Calculated properties

## MoOBr2 [C2/m, No. 12]
r2SCAN+U+rVV10 results
computed E_g (direct): 1.54 eV

## Fe4GaS8 [F-43m, No. 216]
r²SCAN results
ΔH_f: -0.5 eV per atom

## SmFe4B [P6/mmm]
r²SCAN results
ΔH_f: -0.1 eV per atom

## Zn3MnVN4 [P1, No. 1]
r²SCAN results
largest atom-resolved magnetic moment: 3.61 μB
magnetisation μ_0M: 0.00 T
magnitude of the spin polarization at the Fermi level: 0.00 %
ferromagnetic stabilization energy relative to the lowest competing magnetic order: -197 meV per magnetic atom

## ScGaTe2Se [C2/m, No. 12]
r2SCAN+rVV10 results
net spin moment: 0.0 μ_B/atom

## ZnMn2SiS5 [Cmm2, No. 35]
r2SCAN+rVV10 results
ρ: 3.19 g/cm3
energy above the convex hull of competing phases: 23 meV atom⁻¹
E_coh per atom: 4.15 eV per atom

## Cu2NiWS5 [P-42_1m, No. 113]
r2SCAN+rVV10 results
net spin moment: 0.0 μ_B/atom

## BaTiIrO6 [P312, No. 149]
r²SCAN results
ΔH_f: -2.2 eV per atom

## Mo2C [P-31m, No. 162]
r²SCAN results
rigidity modulus: 154 GPa
Young's modulus: 398 GPa
experiment: Mo2C (Pbcn): shear modulus 139 GPa (ultrasonic pulse-echo); Mo2C (phase not stated): Young's modulus 533 GPa (ceramic, 298 K)

## Cu3BO3 [C2/m, No. 12]
r2SCAN+rVV10 results
net spin moment: 0.0 μ_B/atom

## ErCrCoSi2 [Cmme, No. 67]
r²SCAN results
ρ: 7.18 g/cm3
energy above the convex hull of competing phases: 63 meV atom⁻¹
density of states at the Fermi energy: 0.38 per eV per atom

## CrRu3Ga2 [P-3m1, No. 164]
r²SCAN results
rigidity modulus: 107 GPa
Young's modulus: 277 GPa